Simulation summary

| compound | symmetry | case | theory | remark | result | experiment |
|---|---|---|---|---|---|---|
| W4S5Se3 | P3m1 | -3% biaxial (0001) strain at constant perpendicular cell length | GFN1-xTB (tight binding) | doubtful | directionally averaged hole effective mass (harmonic mean) 0.862 m_e | - |
| Cs2AuLuI6 | P4/mmm | - | PET-OMat-S (machine-learned potential) | - | Voigt–Reuss–Hill shear modulus 3.53 GPa; VRH Young's modulus 9.57 GPa; c11 39.48 GPa; c12 10.89 GPa; c13 4.86 GPa; c33 8.18 GPa | - |
| MgZnO2 | P3m1 | (11-20) biaxial strain, ε = +3% | MACE-MPA-0 (machine-learned potential) | - | strain energy Es 12.40 meV atom⁻¹; average in-plane stress (σxx + σyy)/2 (tensile > 0) 5.414 GPa | - |
| Ruddlesden–Popper Sr3Ti2O7 | I4/mmm | (001) biaxial strain, ε = -1% | PET-OMAD-S (machine-learned potential) | - | strain energy Es 2.417 meV atom⁻¹; average in-plane stress (σxx + σyy)/2 (tensile > 0) -3.113 GPa | - |
| Ca2TiPbO6 | Amm2 | - | SevenNet-l3i5 (machine-learned potential) | - | softest optical mode frequency at q = 0 (negative if unstable) -83.55 cm^-1 | - |
| Y4GaN5 | R-3m | - | PBE | - | formation enthalpy -1.32 eV per atom | - |
| ScInGa2O6 | R3 | at the lattice parameters of ScAl2InO6 | r²SCAN | - | average distance from each atom to its closest neighbor 1.926 Å; average distance from the Ga site to its 6 nearest neighbors 1.955 Å | - |
| In3GaTe3Se | Immm | +2.4% strain along [100], no Poisson relaxation | PBEsol | - | DOS within ~0.2 eV of EF 0.410 states/eV per atom; axial stress under uniaxial loading (tensile positive) 2.147 GPa | - |
| ilmenite NiTiO3 | R-3 | - | PBE+U | - | formation enthalpy -2.61 eV per atom | formation enthalpy -287.35 kcal/mol (298 K) |
| SnGeS4 | - | two-dimensional crystal, uniaxial strain of +2% in the sheet plane, transverse to the shortest primitive vector, no Poisson relaxation | MS2 | - | calculated band gap Eg 1.22 eV | - |
| MgZn2O3 | P-3m1 | at 9 GPa | HSEsol | - | calculated band gap Eg 3.72 eV | MgZn2O3 (alloy, P63mc): band gap 3.99 eV (film, optical transmission) |
| delta2-MoN | - | -0.75% strain applied along the [1-100] axis | PBEsol | - | average Poisson strain 0.184 % | - |